Calculated properties

We ran DFT (LDA) on a (111)-oriented slab of Ta (elemental tantalum) (thickness t ≈ 10 Å) and found that its density of states within about 0.2 eV of the Fermi level is 1.261 states/eV per atom.
When the (100) CoPdGe2 surface in P21 (d_slab = 14.3 Å) is calculated with DFT (PBE), the density of states within about 0.2 eV of the Fermi level is 0.499 states/eV per atom.
When NiAs-type chromium monoselenide is calculated with DFT (PBE) (remark: not the ground state), the density of states within about 0.2 eV of the Fermi level is 0.576 states/eV per atom, the spin polarisation near the Fermi level is 36.17 % and the largest spin moment on one atom is 3.557 μB. When it is measured, the ordered moment is 2.9 μB (powder, for Cr, in the basal plane, neutron diffraction).
When fluorite-type PtAl2 in Fm-3m is calculated with PW91, the density of states within about 0.2 eV of the Fermi level is 0.393 states/eV per atom and the mean Fermi velocity is 9.919 10⁵ m/s.
We ran DFT (LDA) on the (100) ZrGa3 surface in I4/mmm (d_slab = 3.9 Å) and found that its density of states within about 0.2 eV of the Fermi level is 0.742 states/eV per atom.
We ran DFT (PBEsol) on a (001) film of Au2Al (about 9 Å thick, with In for the outermost Au) (remark: doubtful) and found that its density of states within about 0.2 eV of the Fermi level is 0.418 states/eV per atom.
We ran DFT (PBE) on the (001) TiGeSi surface in C2/c (d_slab = 8.6 Å) and found that its density of states within about 0.2 eV of the Fermi level is 0.855 states/eV per atom.
When orthorhombic arsenic is calculated with r2SCAN+D4, the density of states within about 0.2 eV of the Fermi level is 0.013 states/eV per atom.